We ran r2SCAN on a neutral Sn-on-Pd antisite in PdCuSn2 [P-3m1] (36-atom cell) and found that its avg. 1NN radial relaxation around the defect (+ outward, − inward) is 0.139 angstrom and its largest displacement magnitude among host-lattice atoms is 0.195 angstrom.

We ran r2SCAN on the (110) surface of Ta4Ru [I4/m] (15.3 Å film) and found that its specific surface energy is 3.36 J m⁻².

We ran LDA on a neutral native Bi interstitial (Bi(i)) in Bi3Sb3Se2Te7 [P1] (30-atom cell, from the pure elements) (remark: doubtful: it includes the strain energy of another functional's geometry) and found that its energy of formation is 1.02 eV.

We ran r2SCAN on a neutral C interstitial in Ti2FeCoSb2 [I-42d] (24-atom cell, from the pure elements) and found that its energy of formation is 2.45 eV.

When substitutional Ga on the Ti site (GaTi) in Ti-Pt compound Ti3Pt [Pm-3n] (1 in 24) is calculated with r2SCAN, the average DOS within approximately ±0.4 eV of the Fermi level is 1.084 states/eV per atom.

When a neutral N vacancy (VN) (next to 5 Ta) in Ta2MoN3 (tantalum molybdenum nitride) [Pmc2_1] (24-atom cell, from the pure elements) is calculated with PET-OMAD-S (machine-learned potential), the energy of formation is 3.00 eV.

When substitutional Se on the S site (SeS) in Zr2AgS4 (zirconium silver sulfide) [Fd-3m] (1 in 32) is calculated with HISS, the average DOS within approximately ±0.4 eV of the Fermi level is 0.342 states/eV per atom.

When a neutral Li vacancy (VLi) (site 2 of 2) in NaLi2InF6 (sodium lithium indium fluoride) [R3] (40-atom cell, from the pure elements) is calculated with AM05 (remark: doubtful: it includes the strain energy of another functional's geometry), the energy of formation is 7.03 eV.

We ran r2SCAN on substitutional Co on the Pd site (Co(Pd)) in V-Pd-Ni compound VPdNi4 [F-43m] (1 in 4) (remark: doubtful) and found that its average DOS within approximately ±0.4 eV of the Fermi level is 0.941 states/eV per atom, its spin polarisation in the vicinity of the Fermi level is -35.18 %, its M_tot per cell is 4.083 Bohr magnetons and its maximum local spin moment is 1.967 Bohr magnetons.

When a thin film exposing the (11-20) face of Sr2LaTe3 (strontium lanthanum telluride) (about 9 Å thick ({110} on the underlying cubic axes)) is calculated with PBEsol, the average DOS within approximately ±0.2 eV of the Fermi level is 0.370 states/eV per atom.

We ran PBEsol on Cr2Hf2C3 (chromium hafnium carbide) [C2/m] (remark: without LO-TO splitting) and found that its highest phonon wavenumber at q = 0 (without LO–TO splitting) is 751 1/cm.

When substitutional Pb on the In site (PbIn) (site 1 of 2) in super-Cmcm InSb (1 in 12) is calculated with r2SCAN (remark: doubtful), the average DOS within approximately ±0.4 eV of the Fermi level is 0.313 states/eV per atom.

We ran r2SCAN+rVV10 on the (100) surface of LaVO4 [P4/nbm] (11.5 Å film) and found that its electron affinity (EA) is 4.04 eV.

When LaCO [C2/m] is calculated with r2SCAN, the min. internuclear distance is 1.252 angstrom.

We ran PBEsol on a neutral In vacancy (VIn) (site 1 of 2) in Mg-Pt-In compound Mg12PtIn3 [P4/mmm] (32-atom cell) and found that its average DOS within approximately ±0.4 eV of the Fermi level is 0.427 states/eV per atom.

We ran r2SCAN on a (001) film of AuCuIn (about 14 Å thick (on the ordered crystal's own axes)) and found that its calculated E_g is 0.00 eV.

We ran PBEsol on the (11-20) surface of Zr2Nb2CN3 [R3m] (4.8 Å film) and found that its specific surface energy is 2.92 J m⁻².

We ran SevenNet-0 (machine-learned potential) on the Ba-Sr-La-In compound Ba3Sr3La2In8 [I4/mmm] (remark: doubtful: the cell and its end members may not have kept one structure) and found that its excess enthalpy over a mechanical mixture of P4/mmm Sr3LaIn4 and P4/mmm Ba3LaIn4 is 8.627 meV/atom.

When Mg6ZnIn2 [P-62m] is calculated with vdW-DF2, the average DOS within approximately ±0.4 eV of the Fermi level is 0.396 states/eV per atom.

When substitutional Fe on the Si site (FeSi) in In2Si2O7 [C2/m] (1 in 8) is calculated with r2SCAN, the calculated width of the largest electronic gap close to E_F is 0.965 eV and the calculated electronic gap between occupied and empty levels is 0.965 eV.

We ran HSE06 on Ag substituting for Au in CsAuTe2Se [C2/c] (1 in 6) and found that its calculated width of the largest electronic gap close to E_F is 1.427 eV and its calculated electronic gap between occupied and empty levels is 1.427 eV.

We ran r2SCAN on Pb substituting for Ga in CuGaSn2O6 [R3] (1 in 4) and found that its lattice parameter a is 5.394 angstrom, its lattice constant c is 14.06 angstrom, its ⟨d_NN⟩ (dopant site, 6-fold coordination) is 2.418 angstrom and its atomic volume change ΔΩ/Ω_0 is 4.010 %.

When a (100) film of TlCu3Se2 (about 14 Å thick, with Te for the outermost Se) is calculated with r2SCAN, the average DOS within approximately ±0.2 eV of the Fermi level is 0.189 states/eV per atom.

When ordered In0.2Al0.8P(100) surface [I-4] (4.4 Å film) is calculated with HSE06, the calculated direct band gap is 1.508 eV.

We ran r2SCAN on the (110) face of Ni-Cu-Al compound NiCuAl2 [Fm-3m] (8.2 Å film) and found that its specific surface energy is 1.45 J m⁻².

Measurements on undoped MgBi2O6 (P42/mnm) find a band gap of 1.8 eV (powder, optical band gap). We ran r2SCAN+D3(BJ) on substitutional Sb on the Bi site (SbBi) in trirutile-type MgBi2O6 (6.25% Sb) (remark: doubtful: the cell isn't fully relaxed) and found that its calculated width of the largest electronic gap close to E_F is 0.218 eV and its calculated electronic gap between occupied and empty levels is 0.218 eV.

We ran PBEsol on In3PAs2(100) surface [Imm2] (4.3 Å film) and found that its electron affinity (EA) is 3.62 eV.

We ran r2SCAN on YIr2GaSi (yttrium iridium gallium silicide) [P4/nmm] and found that its average DOS within approximately ±0.4 eV of the Fermi level is 0.486 states/eV per atom.

We ran PET-OMat-S (machine-learned potential) on substitutional Te on the Se site (TeSe) (site 3 of 4) in Cd2ZnSSe2 [Pm] (1 in 8) and found that its substitution energy is 0.55 eV.

We ran PBEsol on the Cr-Co compound CrCo2 [P2_1/m] and found that its average DOS within approximately ±0.4 eV of the Fermi level is 1.168 states/eV per atom.

When Cr substituting for As in Cu3AsSe4 [I-42m] (1 in 4) is calculated with HSE06 (remark: doubtful: it includes the strain energy of another functional's geometry), the substitution energy is -0.43 eV.

When substitutional Ti on the Sn site (TiSn) in Pd6SnTe2 (palladium tin telluride) [Cm] (1 in 4) is calculated with N12, the average DOS within approximately ±0.4 eV of the Fermi level is 0.475 states/eV per atom.